Computed values

Formula, Space group, Case, lab value, Functional, Remark, Result
Ga3AlNAs3, Pmm2, "neutral vacant arsenic site (site 2 of 3), 32-atom host supercell", -, HSE06 hybrid DFT, -, theoretical highest occupied to lowest unoccupied eigenvalue gap 0.000 eV
ordered Ba0.5Ca0.5RhGe, P4mm, "neutral vacant rhodium site, 24-atom host supercell, chemical potentials taken from the elemental phases", -, DFT-LDA, doubtful: it includes the strain energy of another functional's geometry, formation energy 2.05 eV
Cu2Au2In5Sn3, Fmm2, -, -, r2SCAN meta-GGA, -, volume 22.7 Å^3/atom
ordered In0.875Al0.125P0.875As0.125, Pm, "neutral vacant phosphorus site (site 3 of 7), 32-atom host supercell", -, r2SCAN meta-GGA, -, mean outward relaxation of the nearest neighbours around the defect -0.122 Å; greatest distance moved by any host atom 0.572 Å
VPtSSe3, Cm, "free-standing 2D crystal, 2-layer", -, rVV10, -, cleavage energy E_cl 0.47 J m⁻²
WPt2(010) slab, Immm, 7.9 Å thick, -, r2SCAN+SOC, -, electronic density of states near the Fermi level (within about 0.2 eV) 0.839 states/eV per atom
Fe2Pt2Pd5, C2/m, "(001) surface, 7.8 Å film", -, r2SCAN meta-GGA, -, work function φ 4.46 eV
Sr2CoO2Br2, I4/mmm, -, -, BEEF-vdW, -, electronic density of states near the Fermi level (within about 0.4 eV) 0.324 states/eV per atom; spin polarization near E_F -73.77 %; highest spin moment of any atom 2.185 Bohr magnetons
VWCo2Ge2, Pmn2_1, -, -, r2SCAN meta-GGA, -, electronic density of states near the Fermi level (within about 0.4 eV) 0.688 states/eV per atom; excess enthalpy over a mechanical mixture of Pnma VCoGe and Pnma WCoGe -7.696 meV atom⁻¹
NaCNS, Pnma, "chlorine-on-sulfur substitution, sublattice concentration 1/8", -, HSE06 hybrid DFT, -, substitutional energy 1.37 eV
Ru2CuAl3(010) slab, Cmmm, 18.7 Å thick, -, HSE06 hybrid DFT, doubtful: it includes the strain energy of another functional's geometry, surface energy σ 2.29 J m⁻²
Ag2HgSiSSe3, Cm, "bromine-on-sulfur substitution, sublattice concentration 1/4", -, SCAN+rVV10, doubtful: it includes the strain energy of another functional's geometry, substitutional energy 0.53 eV
Cd2Zn6SeS5Te2, Cm, -, -, r2SCAN meta-GGA, -, volume 23.5 Å^3/atom
ordered Ba0.2Sr0.8O(010) slab, C2/m, 5.5 Å thick, -, HSE06 hybrid DFT, -, average nearest-neighbor distance 2.404 Å; z_max − z_min of the slab's atomic positions 3.789 Å; minimum interatomic distance 2.292 Å
Ba2YB2O6Cl, P2_1/m, "lutetium-on-yttrium substitution, sublattice concentration 1/4", -, mBEEF, doubtful: it includes the strain energy of another functional's geometry, substitutional energy 0.43 eV
Fe2GeO5(001) slab, Cmcm, 14.2 Å thick, -, r2SCAN+rVV10, doubtful: it includes the strain energy of another functional's geometry, surface energy σ 1.32 J m⁻²
Pd7Cu4In, P-1, -, -, WC, -, electronic density of states near the Fermi level (within about 0.4 eV) 0.601 states/eV per atom
YAlCO, P63mc, "(11-20) surface, 8.6 Å film", -, N12-SX, -, theoretical lowest direct band-gap energy E_dir 2.066 eV
Zr2Ga, P63/mmc, -, -, r2SCAN meta-GGA, -, lattice parameter along the a axis 4.858 Å; c-axis lattice parameter 5.857 Å; density 6.995 g/cm^3; average nearest-neighbor distance 2.846 Å; minimum interatomic distance 2.805 Å
CdSiAs2, P-4m2, "B substituting for Si, 1 in 8", -, r2SCAN+D4, -, electronic density of states near the Fermi level (within about 0.4 eV) 0.233 states/eV per atom
Ge6TeSe5(010) slab, Cm, 5.9 Å thick, -, LAK, -, electron affinity χ 4.11 eV
Cs5CuSb2, R-3m, "(11-20) surface, 12.7 Å film", -, HSE03, -, theoretical lowest direct band-gap energy E_dir 0.583 eV
Hf3Ge2, P4/mbm, "Re substituting for Ge, 1 in 12", -, HSEsol, -, electronic density of states near the Fermi level (within about 0.4 eV) 0.471 states/eV per atom
Fr2AgBiCl6, Fm-3m, "neutral vacant francium site, 30-atom host supercell, chemical potentials taken from the elemental phases", -, r2SCAN+D4, doubtful: it includes the strain energy of another functional's geometry, formation energy 4.99 eV
ZrSn2S6, P-31m, "arsenic-on-sulfur substitution, sublattice concentration 1/18", -, rVV10, doubtful, substitutional energy 1.77 eV
La8Ir3Te4Se, R-3m, "neutral vacant iridium site, 32-atom host supercell, chemical potentials taken from the elemental phases", -, r2SCAN meta-GGA, -, formation energy 1.92 eV
GaSe, P-6m2, -, "band gap 2.1 eV (layered bulk, photoluminescence)", r2SCAN+D3(BJ)-ATM, -, theoretical max. energy gap near E_F 1.463 eV; theoretical highest occupied to lowest unoccupied eigenvalue gap 1.463 eV
LaZnSi(110) slab, I4_1md, 6.0 Å thick, -, AM05, -, electronic density of states near the Fermi level (within about 0.2 eV) 0.649 states/eV per atom
MgRuCoSi, F-43m, "(110) surface, 12.3 Å film", -, vdW-DF-cx, doubtful: it includes the strain energy of another functional's geometry, surface energy σ 2.12 J m⁻²
EuPtGe3(100) slab, I4mm, 4.4 Å thick, -, HSE06 hybrid DFT, -, work function φ 4.35 eV
SrNbIr(100) slab, P4/nmm, 11.3 Å thick, -, HSE06 hybrid DFT, -, electronic density of states near the Fermi level (within about 0.2 eV) 0.729 states/eV per atom
Mg2MnSe3, Cm, "neutral vacant manganese site, 30-atom host supercell, chemical potentials taken from the elemental phases", -, DFT (PBEsol), not the ground state; doubtful: it relaxed to a cell whose proportions differ from the given one's by over 8%, formation energy 1.95 eV